DFT results

Experiment gives Ca2MgSi2O7 (melilite, P-421m) a density of 2.9375 g/cm³ (298 K, X-ray density).
Task: estimate the r²SCAN result for Ca2MgSi2O7 (space group C2/c).
Answer: density 3.19 g/cm3, formation energy ΔE_cp relative to the most competing phases 84 meV/atom and atomization energy per atom 6.08 eV atom⁻¹

Task: estimate the HSE result for Au3Cs2P2H (space group R-3m, No. 166).
Answer: computed electronic band gap 1.88 eV

Q: What does HSE give for BeNaH3 (space group Pna21, No. 33)?
A: The computed minimum direct band gap is 6.44 eV.

Q: What does r²SCAN+U give for LiNiSbO4 (space group Imma)?
A: The shear modulus is 64 GPa and the Young's modulus E is 161 GPa.

As measured, Cs2SnCl6 (Fm-3m) has a volume of 30.78 Å³/atom (diffraction).
Q: What does GGA-PBE give for vacancy-ordered double perovskite cesium hexachlorostannate (space group Fm-3m, No. 225)?
A: The V/N is 34.6 Å³/atom.

Q: What does HSE give for LiDyS2 (space group R-3m) (remark: 4f levels left out)?
A: The computed electronic band gap is 2.73 eV.

Task: estimate the r²SCAN result for Ti3Se4 (space group P63/m, No. 176).
Answer: formation energy -1.37 eV atom⁻¹

Task: estimate the r²SCAN result for AgF2 (space group Pna21).
Answer: maximum altermagnetic splitting ΔE_max 0.16 eV, avg. altermagnetic splitting ΔE_avg 0.014 eV and energy of the lowest non-altermagnetic order relative to the lowest altermagnetic order 10.2 meV per magnetic atom

Q: What does r²SCAN give for NiHfB2 (space group Pnma, No. 62)?
A: The formation energy is -0.78 eV atom⁻¹.

Task: estimate the GGA-PBE result for NdSeCl (space group Pnma, No. 62).
Answer: formation energy -2.06 eV atom⁻¹

As measured, NiSe2 (Pa-3) has a density of 6.72 g/cm³ (pyrite, powder, 298 K, pycnometry).
Task: estimate the r²SCAN result for pyrite-type nickel diselenide.
Answer: density 6.57 g/cm3, formation energy ΔE_cp relative to the most competing phases -39 meV/atom and atomization energy per atom 3.56 eV atom⁻¹

Q: What does r²SCAN give for FeMnCsS3 (space group C2221, No. 20)?
A: The density is 3.50 g/cm3, the formation energy ΔE_cp relative to the most competing phases is 26 meV/atom and the atomization energy per atom is 3.98 eV atom⁻¹.

Q: What does r²SCAN give for Sc2Zr2O7 (space group Cm)?
A: The bulk elastic modulus is 199 GPa.

Task: estimate the GGA-PBE result for MnTlCs2F6 (space group Fm-3m, No. 225).
Answer: formation energy -2.49 eV atom⁻¹

Q: What does r²SCAN+U give for WMnMg2O6 (space group R3, No. 146)?
A: The maximum local moment m_max is 4.17 Bohr magnetons, the saturation magnetisation μ_0M_s is 0.00 T and the energy gain of the FM state over the most stable alternative spin configuration is -3 meV per magnetic atom.

Q: What does r²SCAN+rVV10 give for KCoCl3 (space group C2/c)?
A: The formation energy is -1.41 eV atom⁻¹.

Q: What does r²SCAN+rVV10 give for Ac2Pm3As2S2 (space group P-3m1, No. 164)?
A: The density is 7.02 g/cm3, the formation energy ΔE_cp relative to the most competing phases is 44 meV/atom and the DOS(E_F) is 0.38 per eV per atom.

Task: estimate the r²SCAN result for CsTiF5 (space group C2/m).
Answer: shear modulus 14 GPa and Young's modulus E 34 GPa

Q: What does r²SCAN give for MgI2O8 (space group P2, No. 3)?
A: The density is 4.99 g/cm3, the formation energy ΔE_cp relative to the most competing phases is 191 meV/atom and the atomization energy per atom is 3.06 eV atom⁻¹.

Task: estimate the vdW-DF-cx result for PtZnO3 (space group R-3, No. 148).
Answer: density 9.44 g/cm3

Task: estimate the r²SCAN result for Be3CrSc2 (space group P63/mmc, No. 194).
Answer: bulk elastic modulus 85 GPa

Q: What does r²SCAN give for In3Pt15Gd2 (space group R-3m, No. 166)?
A: The net magnetic moment μ is 0.71 μB per atom.

Task: estimate the HSE result for InZnLi3Si2 (space group R3m, No. 160).
Answer: computed electronic band gap 0.32 eV

Q: What does r²SCAN give for InBa2O3Br (space group P63/mmc, No. 194)?
A: The computed minimum direct band gap is 2.77 eV.